Simulation summary

According to DFT-r2SCAN, Sm4Al2O9 (P21/c) has an average volume per atom of 14 Å³/atom.

At the DFT-PBEsol level, NaSnS2 (Fd-3m) shows an average volume per atom of 21 Å³/atom.

According to DFT-r2SCAN, Sc2In2Te3Se (R-3m) has an average volume per atom of 30 Å³/atom.

According to DFT-r2SCAN, ceria (CeO₂) has an average volume per atom of 13 Å³/atom. When CeO2 (Fm-3m) is measured, the volume is 13.19 Å³/atom (295 K, diffraction).

At the DFT-r2SCAN level, PbAl₂Te₄ (Pccn, no. 56) shows an average volume per atom of 34 Å³/atom.

At the r2SCAN+rVV10 level, MgVS₂ (R3̄m, no. 166) shows an average volume per atom of 17 Å³/atom.

According to DFT-r2SCAN, scandium(III) sulfide (Sc₂S₃) (C2/m, no. 12) has an average volume per atom of 22 Å³/atom.

At the DFT-r2SCAN level, Co₃Ni₂Pt₃Cu (C2, no. 5) shows an average volume per atom of 13 Å³/atom.

At the DFT-r2SCAN level, RbTlAl2O4 (Pmn21) shows an average volume per atom of 16 Å³/atom.

According to DFT-r2SCAN, MgBe₅N₄ (R3m, no. 160) has an average volume per atom of 7 Å³/atom.

At the vdW-DF3-opt2 level, Nb4C3Cl2 (P-3m1) shows an average volume per atom of 14 Å³/atom.

According to DFT-r2SCAN, PbMgSi2O6 (C2/c) has an average volume per atom of 12 Å³/atom.